Relaxed structures from a DFT study of As on Ta's site in SrBi2Ta2O9 (Cmc21)

They can include metastable forms and reference structures, such as a clean host or a free molecule. Learned potentials proposed many of the starting structures, and made any amorphous part.

A periodic cell (AsBi16O72Sr8Ta15, charge +1, net moment 1 μB), relaxed in HSE06 with forces of up to 0.15 eV/Å left:
112
Lattice="0 0 -11.1166 0 11.1055 -5.5583 12.5713 -2.7764 0" pbc="T T T"
O 10.539 8.369 -15.478
O 1.696 8.332 -15.441
O 6.254 8.477 -15.125
O 8.667 4.511 -14.138
O 0.022 6.685 -14.1
O 3.926 7.29 -14.146
Ta 10.512 4.169 -14.019
Ta 2.076 6.939 -14.036
Sr 12.57 6.946 -14.021
Bi 5.029 4.004 -13.495
Bi 5.01 9.537 -13.464
Bi 7.531 6.771 -13.449
O 10.562 2.71 -12.707
O 2.091 5.495 -12.676
O 10.898 5.504 -12.653
O 1.705 8.304 -12.681
O 10.522 8.278 -12.731
O 1.698 2.745 -12.639
O 6.259 2.63 -12.373
O 6.316 5.408 -12.341
O 6.252 8.195 -12.346
O 3.945 3.767 -11.387
O 8.663 6.561 -11.353
O 3.919 9.353 -11.383
O 8.659 1.033 -11.348
Ta 2.072 9.737 -11.269
O 0.025 9.96 -11.339
Sr 0.016 1.381 -11.227
Ta 10.483 1.366 -11.235
Ta 2.111 4.159 -11.226
O 0.061 4.313 -11.198
Sr 0.025 6.911 -11.229
Ta 10.499 6.926 -11.243
Bi 5.054 1.586 -10.833
Bi 7.476 -1.202 -10.728
Bi 7.519 4.364 -10.675
Bi 5.011 7.16 -10.679
O 10.867 -0.004 -9.861
O 10.515 2.815 -9.938
O 2.145 5.578 -9.912
O 10.915 5.584 -9.883
O 1.724 8.373 -9.908
O 10.495 8.367 -9.939
O 2.033 0.048 -9.824
O 1.839 2.697 -9.767
O 6.281 0.165 -9.588
O 6.196 2.908 -9.578
O 6.251 8.489 -9.562
O 6.299 5.702 -9.542
O 3.626 1.731 -8.594
O 8.664 4.551 -8.58
O 3.941 7.349 -8.56
Ta 10.407 -1.366 -8.463
O 8.609 -1.074 -8.531
O 0.116 1.143 -8.522
Sr 0.012 4.172 -8.463
Ta 10.499 4.183 -8.466
O 0.035 6.722 -8.537
As 1.869 1.362 -8.425
Ta 2.084 6.981 -8.441
Sr 0.027 9.735 -8.448
Bi 7.48 1.241 -7.933
Bi 5.032 4.076 -7.902
Bi 7.546 6.784 -7.903
Bi 4.993 9.515 -7.91
O 2.113 0.053 -7.205
O 10.505 2.731 -7.172
O 2.107 5.509 -7.16
O 10.48 8.282 -7.157
O 10.876 -0.049 -7.112
O 1.653 2.666 -7.145
O 10.898 5.521 -7.096
O 1.73 8.323 -7.083
O 6.286 -0.124 -6.796
O 6.197 2.63 -6.839
O 6.31 5.431 -6.792
O 6.273 8.231 -6.776
O 8.646 1.025 -5.805
O 3.917 3.776 -5.823
O 0.011 4.374 -5.788
O 8.662 6.566 -5.787
O 3.923 9.377 -5.758
O 0.013 9.952 -5.757
Sr 12.56 -1.401 -5.681
Ta 10.484 1.375 -5.693
Ta 2.067 4.113 -5.72
Sr 0.021 6.918 -5.689
Ta 10.506 6.929 -5.681
Ta 2.084 9.762 -5.617
Bi 7.526 -1.174 -5.142
Bi 5.002 1.604 -5.126
Bi 7.565 4.376 -5.099
Bi 5.01 7.146 -5.103
O 2.101 0.035 -4.366
O 10.503 2.805 -4.382
O 2.093 5.544 -4.378
O 10.886 0.026 -4.326
O 1.692 2.785 -4.33
O 10.897 5.567 -4.319
O 6.307 0.159 -4.005
O 6.266 2.925 -4.013
O 6.311 5.701 -3.999
O 8.656 -0.997 -3.015
O 0.007 1.154 -2.964
O 3.924 1.788 -3.011
Ta 10.496 -1.375 -2.902
Ta 2.083 1.406 -2.893
Sr 0.012 4.16 -2.908
Bi 7.548 1.195 -2.403
O 2.103 -0.019 -1.56
O 10.898 -0.033 -1.53
O 6.288 -0.097 -1.224

A periodic cell (AsBi16O72Sr8Ta15, charge +2), relaxed in DD-RSH-CAM with forces of up to 0.30 eV/Å left:
112
Lattice="0 0 -11.1166 0 11.1055 -5.5583 12.5713 -2.7764 0" pbc="T T T"
O 1.735 8.344 -15.454
O 10.59 8.365 -15.478
O 6.296 8.482 -15.101
O 8.712 4.494 -14.155
O 0.032 6.712 -14.132
O 3.917 7.273 -14.132
Ta 10.56 4.181 -14.025
Ta 2.086 6.924 -14.001
Sr 0.033 9.747 -14.039
Bi 7.499 6.845 -13.53
Bi 5.007 9.551 -13.396
Bi 5.04 3.949 -13.315
O 1.705 2.74 -12.66
O 10.594 2.73 -12.713
O 2.043 5.507 -12.679
O 10.921 5.517 -12.675
O 1.702 8.312 -12.688
O 10.53 8.289 -12.728
O 6.422 5.397 -12.369
O 6.223 8.15 -12.357
O 6.15 2.493 -12.207
O 8.72 0.98 -11.412
O 3.917 3.825 -11.43
O 3.917 9.424 -11.429
O 8.713 6.465 -11.29
Ta 2.085 9.751 -11.294
O 0.001 9.947 -11.312
Sr 0.029 1.374 -11.226
Ta 10.535 1.377 -11.247
Ta 2.093 4.103 -11.185
O 0.052 4.315 -11.239
Sr 0.058 6.901 -11.239
Ta 10.598 6.952 -11.244
Bi 4.859 1.151 -11.031
Bi 7.775 4.652 -10.764
Bi 7.532 -1.18 -10.693
Bi 5.063 7.078 -10.637
O 10.89 -0.002 -9.885
O 2.003 0.065 -9.864
O 10.551 2.809 -9.942
O 2.108 5.551 -9.911
O 10.954 5.571 -9.906
O 1.751 8.373 -9.93
O 10.502 8.361 -9.943
O 1.801 2.681 -9.806
O 6.301 0.249 -9.745
O 6.383 5.681 -9.604
O 6.242 8.495 -9.585
O 4.414 2.252 -9.126
O 8.662 -1.033 -8.568
O 8.736 4.601 -8.606
O 3.959 7.312 -8.595
Ta 10.46 -1.353 -8.476
O 0.126 1.187 -8.538
As 1.889 1.378 -8.459
Sr 0.038 4.164 -8.482
Ta 10.556 4.195 -8.47
O 0.069 6.742 -8.547
Ta 2.091 6.979 -8.463
Sr 0.059 9.738 -8.459
O 3.722 1.32 -8.354
Bi 4.998 9.424 -7.923
Bi 7.531 1.211 -7.8
Bi 7.6 6.762 -7.769
Bi 4.963 4.133 -7.692
O 1.967 0.026 -7.214
O 1.728 2.684 -7.199
O 10.573 2.751 -7.177
O 2.116 5.523 -7.169
O 10.549 8.312 -7.164
O 10.906 -0.034 -7.134
O 10.935 5.538 -7.113
O 1.774 8.326 -7.106
O 6.345 -0.164 -6.796
O 6.235 2.665 -6.844
O 6.254 8.199 -6.767
O 6.349 5.463 -6.689
O 8.682 1.073 -5.899
O 3.936 3.847 -5.84
O 0.045 4.359 -5.826
O 8.712 6.618 -5.823
O 3.936 9.487 -5.767
O 0.031 9.931 -5.771
Sr 0.039 1.388 -5.727
Ta 10.533 1.386 -5.707
Ta 2.042 4.142 -5.712
Sr 0.047 6.939 -5.69
Ta 10.562 6.938 -5.689
Ta 2.081 9.741 -5.622
Bi 7.559 -1.212 -5.054
Bi 5.05 7.153 -5.052
Bi 5.052 1.58 -5.036
Bi 7.592 4.335 -5
O 2.079 0.03 -4.385
O 10.902 0.033 -4.367
O 1.73 2.79 -4.365
O 10.558 2.793 -4.398
O 2.066 5.539 -4.386
O 10.907 5.571 -4.344
O 6.366 0.166 -4.01
O 6.29 2.928 -3.981
O 6.387 5.774 -3.989
O 8.697 -0.961 -3.032
O 0.019 1.178 -3.026
O 3.927 1.746 -3.013
Ta 10.546 -1.36 -2.911
Ta 2.077 1.397 -2.905
Sr 0.038 4.173 -2.894
Bi 7.572 1.176 -2.305
O 2.06 -0.008 -1.582
O 10.94 -0.023 -1.564
O 6.328 -0.189 -1.271

A periodic cell (AsBi16O72Sr8Ta15), relaxed in DD-RSH-CAM with forces of up to 0.11 eV/Å left:
112
Lattice="0 0 -11.1166 0 11.1055 -5.5583 12.5713 -2.7764 0" pbc="T T T"
O 1.707 8.351 -15.457
O 10.606 8.366 -15.483
O 6.207 8.496 -15.13
O 8.694 4.483 -14.173
O 3.903 7.242 -14.172
O 0.019 6.704 -14.119
Ta 10.538 4.181 -14.038
Ta 2.064 6.926 -14.017
Sr 0.032 9.766 -14.031
Bi 4.993 3.947 -13.384
Bi 7.517 6.764 -13.371
Bi 5.015 9.564 -13.397
O 1.685 2.749 -12.671
O 10.56 2.734 -12.722
O 2.058 5.504 -12.71
O 10.907 5.52 -12.688
O 1.711 8.307 -12.697
O 10.608 8.306 -12.739
O 6.196 2.595 -12.318
O 6.331 5.369 -12.32
O 6.222 8.161 -12.345
O 8.677 1.057 -11.363
O 3.896 3.765 -11.358
O 8.696 6.604 -11.401
O 3.908 9.392 -11.396
Ta 10.505 1.381 -11.259
O 0.019 4.353 -11.289
Ta 10.526 6.934 -11.261
Ta 2.07 9.761 -11.298
O 0.029 9.932 -11.341
Sr 0.02 1.375 -11.221
Ta 2.054 4.122 -11.196
Sr 0.036 6.927 -11.243
Bi 7.43 -1.199 -10.677
Bi 7.451 4.31 -10.606
Bi 5.016 7.147 -10.617
Bi 4.853 1.573 -10.532
O 10.886 0 -9.89
O 2.055 0.066 -9.897
O 1.732 2.755 -9.851
O 10.541 2.803 -9.942
O 2.071 5.579 -9.941
O 10.906 5.577 -9.913
O 1.731 8.377 -9.924
O 10.547 8.351 -9.947
O 6.235 8.499 -9.556
O 6.265 0.158 -9.535
O 6.126 2.923 -9.522
O 6.305 5.721 -9.547
O 3.696 1.634 -8.573
O 8.683 4.514 -8.596
O 0.027 6.74 -8.562
O 3.918 7.318 -8.587
Ta 10.447 -1.357 -8.486
O 8.662 -1.086 -8.525
O 0.211 1.184 -8.549
As 1.977 1.405 -8.45
Sr 0.031 4.164 -8.474
Ta 10.513 4.181 -8.483
Ta 2.064 6.991 -8.464
Sr 0.031 9.737 -8.476
Bi 7.482 1.225 -7.844
Bi 4.986 4.027 -7.786
Bi 7.527 6.756 -7.834
Bi 4.983 9.504 -7.832
O 2.051 0.031 -7.22
O 1.728 2.689 -7.184
O 10.55 2.753 -7.173
O 2.078 5.512 -7.182
O 10.544 8.301 -7.163
O 10.908 -0.034 -7.143
O 10.904 5.539 -7.125
O 1.719 8.311 -7.114
O 6.308 -0.154 -6.771
O 6.192 2.602 -6.781
O 6.32 5.387 -6.778
O 6.244 8.181 -6.768
O 8.685 1.052 -5.849
O 3.91 3.811 -5.797
O 0.022 4.355 -5.826
O 8.695 6.612 -5.817
O 3.904 9.393 -5.812
O 0.029 9.939 -5.777
Sr 0.027 1.376 -5.745
Ta 10.516 1.375 -5.709
Ta 2.057 4.132 -5.72
Sr 0.03 6.925 -5.702
Ta 10.528 6.93 -5.703
Ta 2.069 9.755 -5.628
Bi 5.005 1.576 -5.053
Bi 7.533 -1.192 -5.034
Bi 7.537 4.342 -5.022
Bi 5.007 7.106 -5.032
O 2.074 0.047 -4.397
O 10.897 0.019 -4.359
O 1.685 2.794 -4.36
O 10.564 2.792 -4.393
O 2.042 5.557 -4.407
O 10.905 5.569 -4.349
O 6.33 0.183 -3.989
O 6.233 2.941 -3.986
O 6.327 5.718 -3.995
O 8.689 -1.057 -3.055
O 0.015 1.171 -2.998
O 3.896 1.781 -3.031
Ta 10.525 -1.374 -2.921
Ta 2.055 1.404 -2.907
Sr 0.015 4.17 -2.914
Bi 7.486 1.232 -2.257
O 2.067 -0.025 -1.605
O 10.891 -0.024 -1.562
O 6.319 -0.192 -1.219

A periodic cell (AsBi16O72Sr8Ta15, charge -1, net moment 1 μB), relaxed in DD-RSH-CAM with forces of up to 0.20 eV/Å left:
112
Lattice="0 0 -11.1166 0 11.1055 -5.5583 12.5713 -2.7764 0" pbc="T T T"
O 10.403 8.373 -15.539
O 6.252 8.506 -15.122
O 8.691 4.533 -14.158
O 3.901 7.31 -14.174
O 0.005 6.716 -14.13
Sr 0.072 9.788 -14.052
Ta 10.528 4.188 -14.03
Ta 2.064 6.972 -14.039
Bi 5.014 3.982 -13.395
Bi 7.543 6.737 -13.408
Bi 5.034 9.523 -13.391
O 10.519 2.728 -12.764
O 2.033 5.535 -12.783
O 1.688 2.742 -12.669
O 10.911 5.522 -12.677
O 1.698 8.345 -12.711
O 10.361 8.263 -12.733
O 6.348 5.361 -12.352
O 6.189 2.575 -12.324
O 6.231 8.14 -12.347
O 8.675 1.032 -11.396
O 12.567 1.639 -11.356
O 3.924 3.836 -11.412
O 3.89 9.371 -11.386
O 0.001 9.988 -11.405
O 8.682 6.496 -11.34
Sr 0.019 6.919 -11.261
Ta 10.507 6.926 -11.253
Ta 10.516 1.373 -11.247
Ta 2.077 4.164 -11.236
Ta 2.057 9.718 -11.234
Sr 0.115 1.391 -11.086
Bi 7.568 -1.18 -10.597
Bi 5.021 1.59 -10.635
Bi 7.556 4.367 -10.606
Bi 5.034 7.123 -10.615
O 2.073 -0.069 -10.001
O 10.492 2.831 -9.986
O 2.092 5.683 -10.031
O 10.521 8.366 -9.971
O 10.864 0.048 -9.892
O 1.705 2.943 -9.897
O 10.938 5.586 -9.9
O 1.668 8.401 -9.913
O 6.322 0.196 -9.582
O 6.338 5.724 -9.565
O 6.245 8.501 -9.577
O 6.202 2.941 -9.543
O 8.611 -0.953 -8.634
O 8.698 4.536 -8.622
O 0.009 6.659 -8.602
O 3.891 7.324 -8.607
O 12.388 -1.652 -8.531
Sr 0.02 4.107 -8.461
Ta 10.537 4.17 -8.481
Ta 2.059 6.935 -8.477
Ta 10.49 -1.397 -8.446
O 3.933 1.735 -8.361
Sr 0.002 9.749 -8.447
As 2.254 1.439 -8.211
Bi 7.545 1.18 -7.861
Bi 5.028 3.965 -7.825
Bi 7.567 6.749 -7.83
Bi 5.022 9.523 -7.836
O 10.53 2.724 -7.193
O 2.09 5.471 -7.219
O 1.629 8.259 -7.157
O 10.483 8.256 -7.215
O 10.824 -0.039 -7.093
O 2.121 0.055 -7.143
O 1.701 2.679 -7.092
O 10.911 5.498 -7.127
O 6.337 -0.168 -6.786
O 6.249 2.618 -6.761
O 6.356 5.377 -6.777
O 6.241 8.147 -6.8
O 8.683 6.537 -5.854
O 3.913 9.305 -5.86
O 8.666 1.066 -5.803
O 3.901 3.797 -5.807
O 0.027 4.363 -5.82
O 12.545 7.19 -5.788
Sr 12.569 -1.39 -5.695
Ta 10.495 1.379 -5.691
Sr 12.56 4.141 -5.69
Ta 2.07 4.163 -5.673
Ta 10.519 6.946 -5.69
Ta 2.076 9.704 -5.695
Bi 5.058 1.587 -5.08
Bi 7.552 4.347 -5.076
Bi 5.052 7.145 -5.074
Bi 7.554 -1.204 -5.043
O 2.041 0.055 -4.402
O 10.545 2.833 -4.416
O 2.066 5.591 -4.421
O 1.663 8.309 -4.388
O 10.893 0.047 -4.334
O 1.684 2.813 -4.33
O 10.897 5.596 -4.343
O 6.349 0.172 -4.014
O 6.248 2.947 -3.991
O 6.371 5.739 -4.008
O 8.687 -1.02 -3.055
O 12.563 -1.613 -3.016
O 3.892 1.742 -3.036
Ta 10.532 -1.377 -2.898
Ta 2.065 1.404 -2.903
Sr 0.004 4.188 -2.885
Bi 7.521 1.193 -2.282
O 2.056 -0.071 -1.658
O 10.901 -0.051 -1.545
O 6.298 -0.147 -1.223

A periodic cell (AsBi16O72Sr8Ta15, charge -2), relaxed in DD-RSH-CAM with forces of up to 0.22 eV/Å left:
112
Lattice="0 0 -11.1166 0 11.1055 -5.5583 12.5713 -2.7764 0" pbc="T T T"
O 10.278 8.383 -15.552
O 1.702 8.422 -15.403
O 6.195 8.532 -15.107
O 12.553 3.924 -14.144
O 8.698 4.603 -14.138
O 3.892 7.318 -14.113
Ta 10.529 4.194 -14.012
Ta 2.06 6.946 -14.032
Sr 0.109 9.77 -13.963
Bi 5.077 3.981 -13.443
Bi 7.584 6.733 -13.383
Bi 4.969 9.482 -13.346
O 2.047 5.433 -12.784
O 10.519 2.74 -12.745
O 10.925 5.522 -12.653
O 10.359 8.261 -12.717
O 1.681 2.69 -12.637
O 1.635 8.128 -12.573
O 6.262 2.61 -12.379
O 6.381 5.358 -12.351
O 6.231 8.132 -12.322
O 8.667 1.037 -11.409
O 3.906 3.812 -11.395
O 12.562 1.592 -11.321
Ta 2.088 4.173 -11.275
O 8.692 6.516 -11.347
O 12.56 7.208 -11.342
O 3.941 9.175 -11.253
Ta 2.103 9.688 -11.266
Sr 0.004 1.402 -11.166
Ta 10.504 1.381 -11.228
Sr 12.555 4.119 -11.201
Ta 10.533 6.929 -11.228
Bi 5.056 1.602 -10.674
Bi 7.553 -1.189 -10.563
Bi 7.598 4.379 -10.62
Bi 5.018 7.157 -10.619
O 2.236 0.159 -10.208
O 10.474 2.84 -9.972
O 2.069 5.592 -9.972
O 10.813 0.064 -9.879
O 1.696 2.846 -9.863
O 10.913 5.586 -9.871
O 10.504 8.365 -9.949
O 1.578 8.314 -9.837
O 6.316 0.205 -9.574
O 6.255 2.977 -9.596
O 6.387 5.718 -9.534
O 6.253 8.491 -9.547
O 12.306 -1.718 -8.655
As 2.252 1.574 -8.651
O 3.942 1.955 -8.71
O 8.575 -0.95 -8.604
O 8.695 4.572 -8.582
O 3.881 7.323 -8.592
O 12.536 3.856 -8.541
Ta 2.044 6.983 -8.47
Sr 0.007 9.754 -8.452
Ta 10.475 -1.402 -8.422
Sr 0.001 4.15 -8.432
Ta 10.529 4.175 -8.436
Bi 5.079 3.991 -7.895
Bi 7.572 6.745 -7.872
Bi 7.558 1.146 -7.848
Bi 5.043 9.517 -7.848
O 2.235 -0.459 -7.228
O 10.447 2.708 -7.182
O 10.529 8.264 -7.194
O 10.859 -0.048 -7.087
O 1.624 2.903 -7.067
O 10.934 5.502 -7.097
O 2.044 5.557 -7.147
O 1.62 8.289 -7.107
O 6.313 -0.179 -6.774
O 6.226 2.606 -6.8
O 6.389 5.384 -6.775
O 6.226 8.126 -6.783
O 3.899 9.274 -5.865
O 8.663 0.98 -5.808
O 3.931 3.838 -5.794
O 8.7 6.493 -5.849
Sr 0.082 1.411 -5.734
Ta 10.507 1.392 -5.662
O 12.504 1.663 -5.721
Ta 2.098 4.15 -5.723
Sr 0.034 6.928 -5.657
Ta 10.513 6.954 -5.657
O 12.568 7.231 -5.718
Ta 2.083 9.742 -5.692
Bi 7.549 -1.181 -5.074
Bi 5.05 1.613 -5.093
Bi 7.58 4.399 -5.088
Bi 5.042 7.152 -5.085
O 2.085 0.069 -4.451
O 10.431 2.842 -4.392
O 2.028 5.649 -4.401
O 10.888 0.032 -4.322
O 1.686 2.84 -4.313
O 10.92 5.611 -4.319
O 6.341 0.182 -4.028
O 6.243 2.972 -4.019
O 6.378 5.753 -4.008
O 8.689 -1.028 -3.047
O 0.006 1.165 -3.034
O 3.9 1.778 -3.041
Ta 10.526 -1.375 -2.906
Ta 2.072 1.391 -2.927
Sr 0.015 4.172 -2.909
Bi 7.565 1.182 -2.294
O 2.064 -0.119 -1.736
O 10.895 -0.046 -1.546
O 6.343 -0.17 -1.251
